Rb3K3TeS2Se3 [R3], -1.5% [1-100] uniaxial strain / PET-OMat-S (machine-learned potential) (remark: without LO-TO splitting) / highest Γ-point phonon frequency 348 cm⁻¹
SrCdAsI [R-3m], biaxially strained by +2% in the (0001) plane, cell otherwise fixed / r2SCAN+D3(BJ) (remark: without LO-TO splitting) / highest Γ-point phonon frequency 178 cm⁻¹
Sr2AgHg [Amm2] / DFT (PBEsol) (remark: without LO-TO splitting) / highest Γ-point phonon frequency 118 cm⁻¹
PrSeF [P4/nmm], lattice fixed to that of PrSF / SevenNet-l3i5 (machine-learned potential) (remark: without LO-TO splitting) / highest Γ-point phonon frequency 318 cm⁻¹
Ge6SiC [P3m1], -1.5% biaxial strain parallel to (0001) / PET-OMAD-S (machine-learned potential) (remark: without LO-TO splitting) / highest Γ-point phonon frequency 617 cm⁻¹
Ni2Al [Fd-3m] / hybrid DFT (HSE06) (remark: without LO-TO splitting) / highest Γ-point phonon frequency 434 cm⁻¹
Cr3Ge [Pm-3n], -2% biaxial strain parallel to (001) / PET-OMAD-S (machine-learned potential) (remark: without LO-TO splitting) / highest Γ-point phonon frequency 359 cm⁻¹
AgZnInS3 [Cm] / DFT (PBEsol) (remark: without LO-TO splitting) / highest Γ-point phonon frequency 344 cm⁻¹
ordered In0.25Ga0.25Al0.5N [R-3m], -3% [0001] uniaxial strain / DFT (r2SCAN) (remark: without LO-TO splitting) / highest Γ-point phonon frequency 767 cm⁻¹
LiScCl4 [P2/m] / rVV10 (remark: without LO-TO splitting) / highest Γ-point phonon frequency 366 cm⁻¹
BaMgZrSe4 [P4/nbm] / hybrid DFT (HSE06) (remark: without LO-TO splitting) / highest Γ-point phonon frequency 338 cm⁻¹
BN [F-43m], +1.5% [110]/[001] shear strain / DFT (PBEsol) (remark: without LO-TO splitting) / highest Γ-point phonon frequency 1067 cm⁻¹; vs measured: unstrained BN (zinc blende (cubic), F-43m): highest zone-centre phonon 1056 cm⁻¹ (Raman scattering)